DFT results

With DFT (PBEsol), we obtain for LaAuS₂ in #58 a B0 of 53 GPa.

With PET-OMAD-S (machine-learned potential), we obtain for MgO in #136 (-0.5% uniaxial strain along [110]) an isotropic average of the lattice thermal conductivity tensor at 300 K of 65.07 W/(m K), a phonon thermal conductivity perpendicular to the c-axis at 300 K of 58.28 W/(m K), a lattice thermal conductivity in the c direction at 300 K of 78.63 W/(m K) and an isotropic average of the lattice thermal conductivity tensor at 300 K in the absence of isotopic disorder of 70.22 W/(m K). Experimentally, unstrained MgO (Fm-3m) has a thermal conductivity of 52 W/(m K) (300 K, handbook value) and a thermal conductivity of 38 W/(m K) (polycrystal, 311 K, spectroscopically pure).

With DFT (r2SCAN), we obtain for MgCu2SiS4 in Pmn21 (+1.5% biaxial strain in the (001) plane) a lowest optical phonon frequency at Γ (imaginary shown as negative) of 61.01 cm-1, an ε∞ (isotropic average) of 5.980 and a long-wavelength index of refraction (isotropic average) of 2.445.

With DFT (LDA), we obtain for Ba₂SnTe₃ in #164 a directionally averaged hole effective mass (harmonic mean) of 0.651 m_0.

With HISS+SOC, we obtain for chalcopyrite CuGaS₂ in #122 (-3% uniaxial strain along [110], other dimensions held) a lowest optical phonon frequency at Γ (imaginary shown as negative) of 83.96 cm-1.

Calculations on NiAs-type MgTe in #194 (+0.5% biaxial strain in the (0001) plane) with TPSSh yield a calculated band gap Eg of 1.54 eV. When unstrained MgTe (zincblende, F-43m) is measured, the band gap is 3.4 eV (direct, low temperature).

Calculations on BaSr₂NiO₄ in #15 (at 5 GPa) with hybrid DFT (HSE06) yield a longest Sr bond length in the first coordination shell of 2.700 Å and a (V − V0)/V0 of -5.265 %.

With hybrid DFT (HSE06), we obtain for LuRu₂RhB₂ in #65 an electronic DOS in a window of about ±0.2 eV centered on the Fermi energy of 0.292 states/eV per atom.

With vdW-DF-cx, we obtain for YScAg₄ in #12 a heat of formation of -0.33 eV atom⁻¹.

Calculations on MgNi₂O₃ in #12 with DFT (PBEsol) yield a mean atomic volume of 8.9 Å³/atom.

With rVV10, we obtain for GaBr₂I in #2 (at 2 GPa) a mean atomic volume of 30.9 Å³/atom.

With BEEF-vdW, we obtain for Ti₂Co in #140 (on the lattice of Zr2Co) an electronic DOS in a window of about ±0.2 eV centered on the Fermi energy of 1.549 states/eV per atom.

Calculations on Cu₂NiSiS₃Te in #8 with PET-OMat-S (machine-learned potential) yield a mean atomic volume of 19.0 Å³/atom.

With DFT (PBEsol), we obtain for Y₃GaSe₂ in #71 (remark: without LO-TO splitting) a highest-frequency Γ mode without LO–TO splitting of 210 cm-1.

Calculations on NbWMoC3 in Amm2 with hybrid DFT (HSE06) yield a mean atomic volume of 10.6 Å³/atom.

Calculations on Pd₂AuZn₃ in #123 (+1.5% biaxial strain in the (001) plane) with DFT (r2SCAN) (remark: without LO-TO splitting) yield a highest-frequency Γ mode without LO–TO splitting of 192 cm-1.

With hybrid DFT (HSE06), we obtain for TiNiCuSi2 in I-4m2 a B0 of 168 GPa.

Calculations on KNiF₂Cl₂ in #123 (on the lattice of KTiF2Cl2) with r2SCAN-L yield a calculated band gap Eg of 0.00 eV.

With PET-OMat-S (machine-learned potential), we obtain for WNb₂C₂Si in #194 a B0 of 228 GPa.

Calculations on In2Ga2PSb3 in Cm with SevenNet-l3i5 (machine-learned potential) yield a Debye temperature from elastic wave velocities of 205.2 K.

Calculations on cubic antiperovskite Ca₃AuN (+1.2% uniaxial strain along [001]) with DFT (r2SCAN) (remark: without LO-TO splitting) yield a highest-frequency Γ mode without LO–TO splitting of 339 cm-1.

Calculations on SrMgIrGa in R3m (on the lattice of SrMgNiGa) with hybrid DFT (HSE06) yield an electronic DOS in a window of about ±0.2 eV centered on the Fermi energy of 0.495 states/eV per atom.

Calculations on Ga₄AlAs₃Sb₂ in #160 (+1.2% biaxial strain in the (10-10) plane) with HISS yield a calculated min. direct gap of 0.615 eV, a strain energy of 3.417 meV atom⁻¹ and a half-trace of the in-plane stress tensor (compression negative) of 1.860 GPa.

Calculations on SrMg3Cu2 in P6/mmm with HSE12 yield a calculated band gap Eg of 0.00 eV.

With DFT (r2SCAN), we obtain for RuCoAl in #63 (+1.6% biaxial strain in the (001) plane) a net spin moment of 0.92 Bohr magnetons per atom.

Calculations on Ga5AlN4As2 in P3m1 with DFT (r2SCAN) yield a calculated band gap Eg of 0.00 eV.

With hybrid DFT (HSE06), we obtain for NaRa₂O₆Br in #225 (-1.5% biaxial strain in the (001) plane) (remark: without LO-TO splitting) a highest-frequency Γ mode without LO–TO splitting of 679 cm-1.

Calculations on Sr₂GeTe₂F₂ in #115 with PBEsol+SOC yield a calculated min. direct gap of 1.298 eV.

With DFT (PBEsol), we obtain for Ga₃Al₄N₇ in #160 a second-order elastic constant C13 of 84.98 GPa, a second-order elastic constant C33 of 416.6 GPa, a second-order elastic constant C44 of 96.60 GPa, a Poisson's ratio (Voigt–Reuss–Hill average) of 0.259, a Vickers hardness (empirical model) of 16.96 GPa and a longitudinal sound velocity vl (polycrystalline) of 8.731 km s⁻¹.

With DFT (PBEsol), we obtain for MgHgZn₂S₄ in #160 (-1.2% biaxial strain in the (0001) plane) a strain energy of 2.236 meV atom⁻¹ and a half-trace of the in-plane stress tensor (compression negative) of -1.404 GPa.

Calculations on FePtNi₁₀ in #12 with hybrid DFT (HSE06) yield an electronic DOS in a window of about ±0.4 eV centered on the Fermi energy of 0.213 states/eV per atom, a spin polarization ratio near the Fermi energy of -1.50 % and a largest single-site spin moment (m_max) of 3.474 μ_B.

Calculations on AgAlSe₂ in #156 (-1.5% biaxial strain in the (0001) plane) with PBEsol on HSE06 bands with spin–orbit coupling yield an isotropic average of the electron mobility at T = 300 K of 371.6 cm² V⁻¹ s⁻¹, a directionally averaged electron mobility in the plane of the applied strain at T = 300 K of 309.9 cm² V⁻¹ s⁻¹, an electron mobility μ⊥ (perpendicular to the strained plane, T = 300 K) of 495.1 cm² V⁻¹ s⁻¹, a μh (300 K, directional average) of 15.56 cm² V⁻¹ s⁻¹, an average hole mobility in the strained plane at 300 K of 18.77 cm² V⁻¹ s⁻¹ and a μh,⊥ (⊥ to strained plane, T = 300 K) of 9.144 cm² V⁻¹ s⁻¹.